First-principles data

DFT-r2SCAN gives CdZn3O4 (P-4m2) (-0.75% biaxial strain in the (001) plane) a median energy of the optical transitions of 5.214 eV, an energy relative to the unstrained cell of 0.327 meV/atom and a mean in-plane stress, positive in tension of -0.569 GPa.
PET-OMat-S (machine-learned potential) gives YbPt5 (P6/mmm) a shear modulus (Hill average) of 75.46 GPa, a Young's modulus (Hill average) of 199.7 GPa, an elastic constant C11 of 278.1 GPa, an elastic constant C12 of 144.8 GPa, an elastic constant C13 of 124.3 GPa and an elastic constant C33 of 353.1 GPa.
DFT-PBEsol predicts that MnPt10 (C2/m) has a mean distance from the Pt site to its 12 nearest neighbours of 2.762 Å.
DFT-PBEsol gives BaCa2Al (Cmcm) (on the lattice of BaCa2Sn) an elastic Debye temperature of 182.2 K.
DFT-PBEsol predicts that Y4GeBiSe2 (Imma) ((001) biaxial strain, ε∥ = -3%, ε⊥ = 0) has a density of states within about 0.4 eV of the Fermi level of 0.286 states/eV per atom, an energy relative to the unstrained cell of 31.15 meV/atom and a mean in-plane stress, positive in tension of -7.064 GPa.
DFT (LDA) gives 1T-SiTe2 (P-3m1) (+2.4% axial strain in the [1-100] direction) a calculated band gap of 0.00 eV.
DFT-PBEsol predicts that Y8Fe (P-62m) has a volume of 27.9 Å³/atom.
DFT-HSE06 predicts that L12 USn3 (remark: not the ground state; doubtful) has a volume of 25.9 Å³/atom. In experiments on it, the volume is 24.75 Å³/atom (diffraction).
OFR2 predicts that K2PdS2 (Cmc21) has a mean electron mass of 0.80 m_e.
DFT-HSE06 gives TiIrGe (P-6m2) a volume of 14.8 Å³/atom.
DFT-PBEsol predicts that In2AsSb (Pmn21) has a volume of 31.0 Å³/atom.
DFT-r2SCAN gives La2FeCuGe2 (P-6m2) a net moment of 0.47 μB/atom.
SevenNet-0 (machine-learned potential) gives Cs2RhBr5 (P4/mmm) an elastic constant C44 of 3.32 GPa, a Poisson's ratio (Hill average) of 0.311, a longitudinal speed of sound in a polycrystal of 1.912 km/s, a transverse speed of sound in a polycrystal of 1.001 km/s and an elastic Debye temperature of 97.69 K.
DFT-PBEsol gives PrAlH6 (R-3m) a lattice constant a of 6.278 Å, a lattice constant c of 6.090 Å, a density of 4.169 g/cm³ and a mean distance to the nearest neighbour of 1.805 Å. In experiments on PrAlH6 (R-3m), a = 6.411, c = 6.212 Å (powder, diffraction refinement).
N12 gives Fe5PtPdNi3 (P4mm) a volume of 11.9 Å³/atom.
DFT-r2SCAN predicts that Nb4Al2CN (P-31m) has an energy of formation of -0.73 eV/atom.
TASK predicts that PbGe3Te4 (R3m) has a calculated band gap of 1.03 eV.
DFT (LDA) gives CaCoNiSi2 (I-4m2) a volume of 14.2 Å³/atom.
DFT (LDA) gives BaYPd4 (F-43m) a density of states within about 0.2 eV of the Fermi level of 0.648 states/eV per atom.
DFT (LDA) gives HfSnPt2S8 (P2/m) (remark: doubtful: it relaxed to a cell whose proportions differ from the given one's by over 8%) a volume of 19.1 Å³/atom.
evGW0@r²SCAN gives Li2SrPH (Cmcm) a calculated band gap of 2.72 eV.
MACE-MPA-0 (machine-learned potential) gives MgCd2HgS4 (I-42m) a bulk modulus of 51 GPa.
DFT-PBEsol predicts that Fe5Ni7 (Cmmm) (remark: without LO-TO splitting) has a top optical phonon of 301 cm-1.
DFT-r2SCAN gives DyCu2Si2 (I4/mmm) (remark: doubtful: it includes the strain energy of another functional's geometry) an energy of formation of -0.61 eV/atom.